Simulation summary

[DFT (LDA)] rock-salt magnesium sulfide (space group Fm-3m, #225), +1% biaxial strain in the (001) plane: cell volume per atom = 17 Å3/atom [expt.: unstrained MgS (Fm-3m): volume 17.61 Å³/atom (diffraction)]
[DFT-PBEsol] ordered Cd0.5Hg0.5S (space group P-4m2, #115): cell volume per atom = 25 Å3/atom
[HSEsol] ordered BaZr0.5Ti0.5O3 (space group Amm2, #38), +1% biaxial strain in the (100) plane: computed electronic band gap = 4.3 eV [expt.: unstrained BaZr0.5Ti0.5O3 (alloy, Pm-3m): band gap 3.3 eV (diffuse reflectance)]
[DFT (LDA)] MnVS4 (space group Cmmm, #65): ΔEf = -0.8 eV per atom
[PET-OMat-S (machine-learned potential)] TiMoC2 (space group R-3m): ΔEf = -0.5 eV per atom
[DFT-PBEsol] CdMg4SSe4 (space group Imm2): transverse acoustic velocity vT in polycrystalline form = 2.077 km s⁻¹, elastic Debye temperature θD = 235.6 K
[PBE+D3(BJ)] Sb2Te3 (space group R-3m): cell volume per atom = 31 Å3/atom [expt.: volume 31.97 Å³/atom (302 K, diffraction)]
[DFT (LDA)] La2Co3Cu3 (space group Pmmm, #47), +1.2% biaxial strain in the (001) plane: a = 3.658 Å, length of lattice vector b = 3.912 Å, c = 8.197 Å, density = 9.135 g/cm3, nearest-neighbor distance averaged over all atoms = 2.665 Å, d_min(Co–first shell) = 2.647 Å
[DFT-PBEsol] Ba3TiO5 (space group I4/mcm), at 16 GPa (remark: doubtful): CBM effective mass = 1.20 m0
[r2SCAN+SOC] InGaSe3 (space group R32, #155) (remark: doubtful): near-Fermi-level density of states (DOS, window half-width ≈ 0.2 eV) = 0.016 states/eV per atom
[PET-OMat-S (machine-learned potential)] corundum-type indium oxide, -2% biaxial strain in the (0001) plane: ΔE vs. the undeformed cell = 9.634 meV per atom, average in-plane normal stress (+ tensile, − compressive) = -5.865 GPa
[PBE+D3(BJ)] ordered InSe0.5S0.5 (space group Cm, #8), Cm order with 67% unlike pairs: a = 16.54 Å, length of lattice vector b = 3.960 Å, c = 13.69 Å, density = 5.090 g/cm3, nearest-neighbor distance averaged over all atoms = 2.569 Å
[MACE-MPA-0 (machine-learned potential)] ordered Sc0.4Ga0.4Al0.2N (space group R3m, #160): ΔEf = -1.0 eV per atom
[PET-OMat-S (machine-learned potential)] Cd2SeTe (space group P3m1): cell volume per atom = 33 Å3/atom
[PBE+D3(BJ)] WTiMo2Te8 (space group Pm), +1.5% biaxial strain in the (010) plane: maximum distance from Ti to its first-shell neighbors = 2.960 Å, relative change in the (010) interplanar spacing = -1.070 %
[DFT-r2SCAN] nickel (space group Fm-3m, #225): cell volume per atom = 11 Å3/atom [expt.: volume 10.94 Å³/atom (293 K, diffraction)]